[r2SCAN with independent particles and HSE06's gap, at long wavelengths] BaY2Te4 (Pnma), gap: HSE06, wavelength: 750, thickness: 500: long-wave refractive index by independent particles = 2.70, long-wave birefringence by independent particles = 0.058
[r2SCAN+U] Mg2NiO3 (C2/m): formation energy = -2.45 eV/atom
[HSE06 with independent particles, at long wavelengths] CaIn2P2 (P63/mmc): long-wave birefringence by independent particles on HSE06's bands = 0.141, long-wave refractive index by independent particles on HSE06's bands = 3.04
[DFT (r2SCAN)] Mg2GaPN4 (Pmn21): bulk modulus = 171 GPa
[an optimally tuned hybrid (PBE-based, with a spin-orbit correction)] SrSbF5 (Pbcm): calculated excess of the least direct gap over the band gap, by the optimally tuned hybrid = 0.19 eV
[DFT (r2SCAN)] perovskite potassium magnesium hydride: volume = 12.7 Å³/atom; vs expt.: volume = 13.04 Å³/atom (diffraction)
[phonons at Γ and the response to a field (r2SCAN+rVV10)] AgGaTeS (Cc): static permittivity, as AMSET was given it = 10.8, polar phonon's effective energy = 27 meV
[DFT (r2SCAN)] Ba2ZnWO6 (Fm-3m), (331) surface: surface energy = 1.09 J/m2
[DFT (r2SCAN)] Bi6NbO12 (R-3): volume = 15.3 Å³/atom
[DFT (r2SCAN)] AcPt3 (Pm-3m): volume = 19.9 Å³/atom
[Meep, on r2SCAN with the gap of HSE06] AlGeTe3 (P-31m): wire-grid extinction ratio at 193 nm = 21.8 dB, wire-grid transmittance at 193 nm = 34 %
[DFT (r2SCAN)] Ba2IrSiO6 (Fm-3m) (remark: the magnetic order is undecided): largest atomic moment = 0.38 μB, magnetisation = 0.10 T, size of the spin polarisation at Fermi level = 54 %, lead of parallel spins over the best other order = 3 meV per magnetic atom
[DFT (r2SCAN)] (31-42) Fe3Al13 surface (R3c), non-spin-polarized: surface energy = 1.51 J/m2
[HSE06 with spin-orbit coupling where it matters, at 300 K] In6TeO12 (R-3): density-of-states mass of the electrons in HSE06 = 0.23 mₑ
[Meep, on r2SCAN] Fe2CuGe2 (Pmma): wire-grid extinction ratio at 248 nm = 30.3 dB, wire-grid transmittance at 248 nm = 45 %
[an optimally tuned hybrid (PBE-based)] TlYTe4 (P4/nbm): tuned share of exact exchange at short range = 25.5 %, spread of the Wannier function that it's tuned on = 5.01 Å²
[TASK] Cs4TeO5 (I4): calculated excess of the least direct gap over the band gap in TASK = 0.00 eV
[DFT (r2SCAN)] A15 Nb3Si (Pm-3n): redness a* less yellowness b* = -6.4
[DFT (r2SCAN)] In5Se8 (F-43m) (remark: the magnetic order is undecided): largest atomic moment = 0.11 μB, magnetisation = 0.03 T, size of the spin polarisation at Fermi level = 40 %, lead of parallel spins over the best other order = 1 meV per magnetic atom
[HSE06+D3] P2S3 (Pnma): volume = 18.9 Å³/atom
[r2SCANh] Sr3Sc4O9 (R3): volume = 13.6 Å³/atom
[DFT (r2SCAN)] Ag2PbS3 (P21/c): bulk modulus = 24 GPa
[r2SCAN+rVV10, with independent particles] HgSnAs2 (I-42d): film's extinction coefficient k at 193 nm = 2.10, film's refractive index n at 193 nm = 1.23, thickness for an optical density of 3 at 193 nm = 53 nm
[DFT (r2SCAN)] Cu2MgSiTeS3 (Cm): formation energy = -0.68 eV/atom
[DFT (r2SCAN)] Fe6CoAl (R-3m): density = 7.42 g/cm³, energy above competing phases = 31 meV/atom, cohesive energy = 4.67 eV/atom, states at Fermi level = 0.46 per eV per atom
[Boltzmann equation in r2SCAN] Sr2CaO3 (Fddd): ratio of the best direction's lattice thermal conductivity to the worst's at 300 K by the Boltzmann equation in r2SCAN = 1.18, lattice thermal conductivity in its worst direction at 300 K by the Boltzmann equation in r2SCAN = 5.66 W/(m K), mean width of the phonons, as a share of their frequency, at 300 K by the Boltzmann equation in r2SCAN = 2.78 %, mean lattice thermal conductivity in r2SCAN at 300 K = 6.19 W/(m K)
[an optimally tuned hybrid (PBE-based, with a spin-orbit correction)] MgHgSn2P4 (I-4): calculated excess of the least direct gap over the band gap, by the optimally tuned hybrid = 0.00 eV
[r2SCAN+rVV10] InGa7N8 (Cm): volume = 11.8 Å³/atom
[r2SCAN, quasi-harmonic to first order] cubic perovskite strontium chromite (Pm-3m): mean linear thermal expansion at 300 K by r2SCAN = 11.32 10⁻⁶/K, mean linear thermal expansion from 300 to 1000 K by r2SCAN = 13.2 10⁻⁶/K, mean Grüneisen parameter at 300 K by r2SCAN = 2.04, thermal pressure coefficient at 300 K by r2SCAN = 6.25 MPa/K
[r2SCAN+rVV10] Ag3InGa2Se6 (I-4), (100) surface (remark: perhaps lowered by a distortion): surface energy = 0.74 J/m2
[r2SCAN with the coupling to phonons] Sc2Pt3Al5 (Cmc21): Sommerfeld coefficient γ in r2SCAN = 13.81 mJ/(mol K²)
[DFT (r2SCAN)] TlNbB2O6 (Pna21): electronic permittivity by r2SCAN = 3.76